Calculated properties

When YAlB (space group Cmcm) is calculated with DFT (r2SCAN), the cell volume per atom is 18 Å3/atom.
When Cs2PbCl2At2 (space group I4/mmm) (external pressure of 3 GPa) is calculated with hybrid DFT (HSE06), the cell volume per atom is 40 Å3/atom.
When MgZn2Ge3 (space group Cmmm) is calculated with PET-OMat-S (machine-learned potential) (remark: doubtful: it relaxed to a cell whose proportions differ from the given one's by over 8%), the cell volume per atom is 18 Å3/atom.
We ran PET-MAD-S 1.6 (machine-learned potential) on Li2TlPO4 (space group I-42m) and found that its cell volume per atom is 12 Å3/atom.
When ordered CsK0.5Rb0.5AuP (space group Pm) (external pressure of 2 GPa) is calculated with SevenNet-l3i5 (machine-learned potential), the cell volume per atom is 31 Å3/atom.
When roquesite (copper indium sulfide) is calculated with hybrid DFT (HSE06), the cell volume per atom is 22 Å3/atom. In experiments on it, the volume is 21.04 Å³/atom (diffraction).
When PbHg3Se2Te2 (space group Cm) is calculated with DFT (LDA), the cell volume per atom is 31 Å3/atom.
We ran r²SCAN+SOC on In3Ga2N4As (space group R3m) ([0001] axis strained uniaxially by +2.25%) and found that its cell volume per atom is 16 Å3/atom.
When BiSbSTe2 (space group Cm) ([010] axis strained uniaxially by -2%) is calculated with PET-OMAD-S+D3(BJ) (machine-learned potential), the cell volume per atom is 28 Å3/atom.
When SiF4 (space group I-43m) (at 6 GPa) is calculated with rVV10, the cell volume per atom is 12 Å3/atom.
When BeZn3Te4 (space group P-4m2) ((100) plane strained biaxially by -2.4%) is calculated with DFT (LDA), the cell volume per atom is 25 Å3/atom.
We ran r²SCAN+D3(BJ)-ATM on ordered Cs0.25K0.25Rb0.5MgP (space group I4mm) and found that its cell volume per atom is 26 Å3/atom.
When Mo2CrS2Se4 (space group P3m1) (-1% biaxial strain in the (0001) plane) is calculated with DFT (LDA) (remark: not the ground state; doubtful), the cell volume per atom is 18 Å3/atom.
We ran r²SCAN+D3(BJ)-ATM on SrCl4 (space group P-1) and found that its cell volume per atom is 28 Å3/atom.
We ran r²SCAN+rVV10 on ordered MgPbSe0.5Te1.5 (space group P-4m2) and found that its cell volume per atom is 38 Å3/atom.
We ran PET-OMat-S (machine-learned potential) on trigonal lithium niobate ((0001) plane strained biaxially by -1%) and found that its cell volume per atom is 11 Å3/atom. Experiment gives unstrained LiNbO3 (R3c) a volume of 10.55 Å³/atom (diffraction).
We ran DFT (r2SCAN) on Nb4Se3S (space group P-6m2) and found that its cell volume per atom is 17 Å3/atom.
When SnSTe (space group P3m1) is calculated with rVV10, the cell volume per atom is 28 Å3/atom.
We ran MACE-MPA-0 (machine-learned potential) on chalcopyrite-type zinc germanium phosphide and found that its cell volume per atom is 21 Å3/atom. Experimentally, it has a volume of 20.05 Å³/atom (diffraction).
We ran DFT (r2SCAN) on La6MoS12 (space group R-3) and found that its cell volume per atom is 27 Å3/atom.
When cubic barium fluoride ((110) plane strained biaxially by +1.6%) is calculated with DFT-PBEsol, the cell volume per atom is 20 Å3/atom. In the lab, unstrained BaF2 (Fm-3m) shows a volume of 19.86 Å³/atom (diffraction).
When Ag2InBS4 (space group I-4) (+2% biaxial strain in the (001) plane) is calculated with r²SCAN+D3(BJ), the cell volume per atom is 20 Å3/atom.
When InCl2Br (space group C2/m) is calculated with r²SCAN+D3(BJ), the cell volume per atom is 28 Å3/atom.
We ran DFT-PBEsol on α-ZrCr2 and found that its cell volume per atom is 15 Å3/atom. In the lab, ZrCr2 (Fd-3m) shows a volume of 15.65 Å³/atom (diffraction).